DFT results

Measurements on unstrained MgZn3Te4 (alloy, F-43m) find a band gap of 2.4 eV (UV-vis-NIR transmittance). PBE+D3(BJ) gives orthorhombic MgZn3Te4 (space group Amm2) (+0.75% biaxial strain parallel to (001)) a calculated smallest direct gap of 1.222 eV.
RPBE gives hcp lutetium a density of electronic states g(E) within roughly 0.2 eV on either side of the Fermi level of 1.833 states/eV per atom and an average v_F of 2.725 10⁵ m/s.
r2SCAN predicts that cubic Cr3SbF12 (space group Im-3m) has a largest atomic spin magnetic moment of 2.880 μB.
LDA gives trigonal MgZnSe2 (space group P3m1) a formation enthalpy of -0.9 eV per atom.